First-principles data

Crystal, Symmetry, System, Theory, Remark, Result, experimental value
MgSn2O3, #67, -, PBE+D3(BJ), -, lattice parameter a 5.487 Å; unit-cell parameter b 16.37 Å; lattice parameter c 4.674 Å; density ρ 4.899 g/cm³; average nearest-neighbor distance ⟨d_NN⟩ 2.113 Å; average spacing between adjacent layers 4.675 Å, -
HfZrNbN3, #5, -, GGA-PBEsol, -, lattice parameter a 5.469 Å; unit-cell parameter b 9.545 Å; lattice parameter c 3.165 Å; density ρ 9.967 g/cm³; average nearest-neighbor distance ⟨d_NN⟩ 2.215 Å; average distance from Zr to its 6 nearest neighbors 2.257 Å, -
2H-WTe2, -, "free-standing 2D crystal, 3 monolayers", LDA, -, cleavage energy E_cl 0.36 J/m^2, -
C, Fd-3m, "Si substituting for C, 1 in 54", HSE06@PBE, -, computed width of the largest electronic gap close to E_F 4.925 eV; computed HOMO-LUMO gap 4.925 eV, "undoped C (diamond, Fd-3m): band gap 5.5 eV"
ordered W0.5Mo0.5Se1.5S0.5, -, free-standing 2D crystal, GGA-PBE, doubtful, ionisation energy 5.19 eV, -
TaCo2Cu(11-20) surface, #156, thickness t = 4.0 Å, GGA-PBEsol, -, surface energy per unit area 2.18 J/m^2, -
SbPO4, #11, "free-standing 2D crystal, 1L nanosheet", HSE06@PBE, -, ionisation energy 7.62 eV, -
ordered Hf0.5Ti0.5O2(100) surface, #113, thickness t = 4.8 Å, GGA-PBE, -, ionisation energy 7.76 eV, -
ordered Sr0.5Ca0.5TiO3, -, "(100) thin film, ~8 Å thick, outermost O replaced by Se", PBE0+D3(BJ), -, ionisation energy 7.75 eV, -
YSc2InN4, #139, "Ca substitutional on Sc, 1-in-8 replacement", LDA, doubtful: it includes the strain energy of another functional's geometry, ΔE_sub 2.38 eV, -
Zr2CN, #129, "neutral interstitial C, supercell of 32 atoms", LDA, -, mean density of states in a window of roughly ±0.4 eV centred on E_F 0.242 states/eV per atom, -
Pb3Si3N8, #5, "S substitutional on N (site 1 of 4), 12.5% S-doped", GGA-PBEsol, -, mean density of states in a window of roughly ±0.4 eV centred on E_F 0.202 states/eV per atom, -